PET-OMat-S (machine-learned potential) run on V2CoNiSi2 [P-6m2], SL with (m, n) = (1, 1) finished: V/N = 11.9 Å^3/atom
DFT-PBEsol run on Ir3NiAu [P2/m], SL with (m, n) = (1, 1) finished: V/N = 14.0 Å^3/atom
PET-OMAD-S (machine-learned potential) run on HfPd2Cu [P4/mmm] finished: V/N = 15.1 Å^3/atom
DFT-PBEsol run on BaN2 (barium pernitride) [C2/c] finished: V/N = 17.7 Å^3/atom [lab value: volume 18.37 Å³/atom (295 K, diffraction)]